Simulation summary

formula, symmetry, system, experimental value, functional, remark, result
AlC2InTa4, P-6m2, -, -, GGA-PBE, -, volume 15.1 Å³/atom
anti-CdCl2-type cesium oxide, -, at p = 1.5 GPa, Cs2O (R-3m) at ambient pressure: volume 33.10 Å³/atom (diffraction), PET-OMat-S (machine-learned potential), -, volume 32.1 Å³/atom
ScAlN2, Pna21, -, -, GGA-PBEsol, -, volume 11.9 Å³/atom
S9SeSn4V, P3m1, -, -, LDA, -, density of states within about 0.4 eV of the Fermi level 0.202 states/eV per atom; spin polarisation near the Fermi level 62.39 %; largest spin moment on one atom 1.072 μB
Mg3SiTe, Pmmm, -, -, WC, doubtful: it includes the strain energy of another functional's geometry, energy of formation -0.17 eV/atom
As2BGa, R3m, -, -, GGA-PBEsol, doubtful: it includes the strain energy of another functional's geometry, energy of formation 0.06 eV/atom
Ba3O9Ti2Zr, Cmmm, -, -, GGA-PBE, -, volume 13.7 Å³/atom
TaV2W3, Cmmm, -, -, PET-OMat-S (machine-learned potential), -, volume 15.6 Å³/atom
AuIn2Sn, P3m1, -, -, revPBE, -, density of states within about 0.2 eV of the Fermi level 0.487 states/eV per atom
PtS2, -, sheet, -, GGA-PBE, -, theoretical band gap 1.75 eV
BeGa2O4, P21/m, (001)-plane biaxial strain: +2.4%, -, WC, -, "energy relative to the unstrained cell 8.108 meV/atom; mean in-plane stress, positive in tension 4.674 GPa"
Ba3O9SnTa2, P-3m1, -, -, GGA-PBEsol, doubtful, mean electron mass 1.34 m_e
As2CrFe, P-3m1, (0001)-plane biaxial strain: +1%, -, WC, -, net moment 0.62 μB/atom
Fe, Fm-3m, +0.8% biaxial strain in the (001) plane, -, LDA, doubtful, density of states within about 0.2 eV of the Fermi level 1.597 states/eV per atom; mean Fermi velocity 3.973 10⁵ m/s
K2Te (potassium telluride), Fm-3m, at p = 2 GPa, K2Te (Fm-3m) at ambient pressure: volume 45.15 Å³/atom (diffraction), r²SCAN, -, volume 41.0 Å³/atom
Bi2GeSTe3, -, "free-standing 2D crystal, uniaxially strained in-plane by +3%, normal to a shortest lattice vector", -, GGA-PBE, doubtful, electron affinity 5.07 eV